We ran DFT-PBEsol on Pd₂InAu in P4mm, tetragonal and found that its theoretical bandgap energy is 0.00 eV.
We ran DFT-PBEsol on MgLaCu2Al in I-4m2 and found that its length of lattice vector a is 4.150 Å, its cell parameter along the c axis is 11.19 Å, its crystal density is 5.470 g/cm3 and its average nearest-neighbor distance ⟨dNN⟩ is 2.660 Å.
When ZrCoNiZn in F-43m is calculated with DFT-HSE06, the volume per atom is 13.7 Å3/atom.
When Sn₂Rh₂Sr in Fmmm, orthorhombic is calculated with optPBE-vdW, the volume per atom is 23.3 Å3/atom.
When Al₂AuPdTa₂ in C2/m, monoclinic is calculated with mBEEF, the volume per atom is 15.4 Å3/atom.
When AuCuLu₁₀ in I4/mmm, tetragonal ([001] axis strained uniaxially by -1.2%) is calculated with PET-OMAD-S (machine-learned potential), the strain energy per atom is 0.436 meV/atom and the σ_uniaxial (tensile > 0) is -0.450 GPa.
We ran DFT-HSE06 on BiCo₂Mn in Immm, orthorhombic and found that its average DOS within approximately ±0.4 eV of the Fermi level is 0.544 states/eV per atom, its near-EF spin polarization is -60.93 % and its maximum site-projected spin moment is 4.061 μ_B.
We ran r²SCAN+D3(BJ) on Hf₃Se₂Te₄ in P3̄m1, trigonal (remark: without LO-TO splitting) and found that its highest-frequency Γ mode without LO–TO splitting is 209 cm-1.
We ran PBEsol+D3 on zinc-blende ZnSe in F-43m and found that its theoretical minimum direct band gap is 1.086 eV. As measured, ZnSe (F-43m) has a band gap of 2.58 eV (sphalerite, at Γ).
We ran HSE06+D3 on SiHF3 in Cmc21 (at 1.5 GPa) and found that its volume per atom is 13.1 Å3/atom.
When Mg₂Sr₂SiGe in P4mm, tetragonal ([110] axis strained uniaxially by -0.75%) is calculated with PET-OMAD-S (machine-learned potential), the strain energy per atom is 0.332 meV/atom and the σ_uniaxial (tensile > 0) is -0.574 GPa.
When Ge₃Si₇ in Imm2, orthorhombic ([010] axis strained uniaxially by +0.5%) is calculated with DFT-HSE06, the length of lattice vector a is 3.892 Å, the lattice constant b is 3.914 Å, the cell parameter along the c axis is 27.49 Å, the crystal density is 3.287 g/cm3, the average nearest-neighbor distance ⟨dNN⟩ is 2.378 Å and the minimum distance from Ge to its nearest neighbors is 2.396 Å.
When Mg2PtO4 in Cmmm is calculated with SevenNet-l3i5 (machine-learned potential), the softest optical mode frequency at q = 0 (negative if unstable) is 126.8 cm-1.
When BeO in P4₂/mnm, tetragonal (+2.4% (001) biaxial strain) is calculated with Tersoff (force field), the strain energy per atom is 13.08 meV/atom and the mean in-plane normal stress in the tension-positive convention is 10.14 GPa.
We ran DFT-PBEsol on CdHg4Zn3Te8 in P3m1 (remark: without LO-TO splitting) and found that its highest-frequency Γ mode without LO–TO splitting is 184 cm-1.
When HfMoWC2 in R3m is calculated with SevenNet-0 (machine-learned potential) (remark: without LO-TO splitting), the highest-frequency Γ mode without LO–TO splitting is 582 cm-1.
We ran DFT-HSE06 on Cd₂SiGePAs₃ in P1, triclinic and found that its theoretical bandgap energy is 1.27 eV.
When ZnRb₂O₂ in I4/mmm, tetragonal is calculated with DFT-PBEsol, the Debye temperature (elastic) is 208.2 K.
When Pb4GeSn3 in P2 is calculated with r²SCAN+rVV10, the heat of formation is 0.18 eV/atom.
When InBSb₂ in P4̄m2, tetragonal ([100] axis strained uniaxially by +2%) is calculated with PET-OMat-S (machine-learned potential), the softest optical mode frequency at q = 0 (negative if unstable) is 34.40 cm-1.
We ran DFT-PBEsol on CuYSe₂ in C2/m, monoclinic and found that its average electron effective mass is 0.69 mₑ.
We ran rMS-RPBEl on Ti₂InC in R3m, rhombohedral and found that its heat of formation is -0.71 eV/atom.
When Ag₂CsFrTe₂ in P3̄m1, trigonal is calculated with PET-MAD-S 1.6 (machine-learned potential), the C44 is 9.68 GPa, the VRH Poisson's ratio is 0.293, the polycrystalline longitudinal sound velocity is 2.558 km s⁻¹, the transverse elastic wave velocity in the polycrystal is 1.384 km s⁻¹ and the Debye temperature (elastic) is 136.0 K.
We ran DFT-PBEsol on chalcopyrite AlAgSe₂ in I4̄2d, tetragonal (under 1.5 GPa) and found that its softest optical mode frequency at q = 0 (negative if unstable) is 17.04 cm-1.
We ran DFT-PBEsol on Zr3Mg in Pmmm (on the lattice of Zr3Zn) and found that its softest optical mode frequency at q = 0 (negative if unstable) is 117.0 cm-1, its e-ph coupling constant is 1.019 and its electron MFP at room temperature is 2.888 nm.
We ran DFT-r2SCAN on GaIn₂AsPSb in Cm, monoclinic (shear strain of +1.12% between the [100] and [010] directions) and found that its softest optical mode frequency at q = 0 (negative if unstable) is 50.06 cm-1.
We ran DFT-HSE06 on wurtzite MgO in P63mc and found that its theoretical bandgap energy is 5.17 eV. When MgO (Fm-3m) is measured, the band gap is 7.8 eV.
When SnPbSSe in R3̄m, rhombohedral (-1% (0001) biaxial strain) is calculated with DFT-HSE06, the volume per atom is 26.6 Å3/atom.
We ran MS1 on Ni₄Nb in I4/m, tetragonal (cell parameters taken from NbPt₄) and found that its average DOS within approximately ±0.2 eV of the Fermi level is 1.706 states/eV per atom.
We ran PET-MAD-S 1.6 (machine-learned potential) on InHf₂N in P6₃/mmc, hexagonal (+2% (112̄0) biaxial strain) and found that its softest optical mode frequency at q = 0 (negative if unstable) is 40.95 cm-1.
When MoZn4 in Im-3m is calculated with DFT-PBEsol, the softest optical mode frequency at q = 0 (negative if unstable) is -65.51 cm-1.
When CsPO₃ in Immm, orthorhombic is calculated with MACE-MPA-0+D3(BJ) (machine-learned potential), the heat of formation is -2.38 eV/atom. Measurements on CsPO3 (P21/c) find a formation enthalpy of -1241 kJ/mol (298.15 K, National Bureau of Standards evaluation).